formula & symmetry & system & experiment & method & remark & result \\
\hline
La4Ti3O12 & R-3 & - & optical gap = 3.9 eV (at an unstated temperature, from a diffuse-reflectance Tauc plot, on a powder), band gap = 3.95 eV (powder, diffuse reflectance onset) & HSEsol & - & theoretical minimum direct band gap 4.60 eV; theoretical E_g (with SOC) 4.57 eV; density 6.55 g/cm^3; energy relative to competing phases 7 meV atom⁻¹ \\
BiCdO3 & R3 & - & - & r2SCAN, at 300 K with vibrations & - & r2SCAN volume at 300 K including vibrational effects 14.57 Å³ per atom \\
elpasolite Cs2AgBiBr6 (111) & - & - & - & r2SCAN+rVV10 & - & surface formation energy 0.22 J/m^2 \\
Ta5W4 & I4/mmm & - & - & DFT (r2SCAN) & - & density 17.82 g/cm^3; energy relative to competing phases 8 meV atom⁻¹; cohesive energy E_c 8.05 eV/atom; DOS at the Fermi level 0.78 per eV per atom \\
high-temperature clinopyroxene LiCrSi2O6 & - & - & - & r2SCAN+U & the magnetic order is undecided & magnetic moment per atom 0.00 μ_B/atom \\
Cu13Si2 (031) & P-1 & - & - & r2SCAN+rVV10 & - & E_vac − E_F 4.96 eV \\
Zr2Ta2C3 & C2/m & spin-orbit: if heavy & - & Eliashberg theory (on r2SCAN's linear response, with PBEsol's spin-orbit correction) & - & superconducting critical temperature T_c from the isotropic Eliashberg equations 0.7 K; T_c (anisotropic Eliashberg, r2SCAN, any SOC correction included) 1.4 K; total EPC strength 0.42; Allen-Dynes logarithmic average frequency ω_ln (r2SCAN, any SOC correction included) 30.1 meV; Sommerfeld constant from r2SCAN with any spin-orbit coupling correction included 7.16 mJ/(mol K²); r2SCAN London penetration depth λ_L in the clean limit, including any SOC correction 72 nm \\
Ba2ZnN2 & I4/mmm & - & - & DFT (r2SCAN) & - & highest principal lattice thermal conductivity (LTC) at 300 K from an r2SCAN phonon BTE calculation 3.27 W/(m K) \\
MgAlCrS4 & Pnma & - & - & DFT (r2SCAN) & - & theoretical E_gap 2.08 eV \\
Zr6Mn7 (112) & C2/m & - & - & r2SCAN+rVV10 & - & E_vac − E_F 3.80 eV \\
CuHg2AlTe4 & I-42m & - & - & r2SCAN+rVV10 & - & G-modulus 18 GPa; E 49 GPa \\
NiGeSb & Pbca & - & - & r2SCAN+rVV10 & - & hyperbolic window width ΔE 0.00 eV; C* (CIE L*C*h) 1; CIE L* 83; a* value -1; yellowness (b*) -1; plasma energy (minimum over polarisation directions) 1.61 eV \\